DFT results

Crystal  Symmetry  System  Functional  Remark  Result  expt.
A15 Nb₃Au  -  -  BEEF-vdW  -  V/N 18.1 Å³/atom  volume = 17.66 Å³/atom (diffraction)
cubic CaLaPdGa  F4̄3m  -  HSE06  -  formation enthalpy -0.66 eV atom⁻¹  -
orthorhombic Sc₂Ti₂SiGe  Imma  -  r2SCAN  -  ρ 4.329 g/cm3; average nearest-neighbor distance 2.738 Å; cell parameter a 5.504 Å; lattice parameter b 5.504 Å; c-axis lattice parameter 14.50 Å; average distance between Si and its 9 nearest neighbours 2.772 Å  -
cubic TiVMoCu  F4̄3m  -  SG4  -  bulk modulus B0 187 GPa  -
Hf3V2In  Cmmm  -  HSE06  without LO-TO splitting  highest phonon wavenumber at q = 0 (without LO–TO splitting) 224 cm⁻¹  -
trigonal Rb₂LiAlF₆  P3̄m1  -  LDA  -  CBM effective mass 0.53 m_0  -
trigonal Co₂SnGe₂  P3̄m1  -  PBEsol  -  computed energy gap 0.00 eV  -
zinc-blende MgSe  F-43m  +2.25% biaxial strain in the (111) plane, other dimensions held  r2SCAN  without LO-TO splitting  highest phonon wavenumber at q = 0 (without LO–TO splitting) 258 cm⁻¹  -
orthorhombic SrMgSe₄  I222  -  MACE-MPA-0 (machine-learned potential)  -  V/N 26.7 Å³/atom  -
rock-salt mercuric sulfide  Fm3̄m  -  PET-MAD-S 1.6 (machine-learned potential)  -  V/N 21.2 Å³/atom  HgS (F-43m): volume = 25.05 Å³/atom (diffraction)
cubic Re₃Sn  Pm3̄n  -  HSE12  -  density of electronic states g(E) within roughly 0.2 eV on either side of the Fermi level 0.777 states/eV per atom  -
tetragonal Cr₆ZnSi  P4/mmm  -  rMS-RPBEl  doubtful  density of electronic states g(E) within roughly 0.2 eV on either side of the Fermi level 0.345 states/eV per atom; spin polarization ratio near the Fermi energy -89.74 %; highest spin magnetic moment among all atomic sites 2.472 Bohr magnetons  -
trigonal Ca₂ZnO₃  P3̄m1  -  LDA  -  CBM effective mass 0.39 m_0  -
sphalerite zinc(II) selenide  -  sheared by +1.12% between the [110] and [001] axes  TASK  -  computed energy gap 2.84 eV  unstrained ZnSe (F-43m): band gap = 2.7 eV (bulk)
orthorhombic magnesium selenate  Cmcm  -  r2SCAN  -  cell parameter a 5.442 Å; lattice parameter b 8.194 Å; c-axis lattice parameter 6.476 Å; ρ 3.847 g/cm3; average nearest-neighbor distance 1.708 Å; min. NN distance for Mg 2.016 Å  -
tetragonal ordered Mg₀.₅Zn₀.₅O  P4/mmm  +1% axial strain along [110] at fixed cross-section  LDA  -  computed energy gap 1.68 eV  Mg0.5Zn0.5O (alloy): band gap = 4.5 eV (film, metastable solid solution)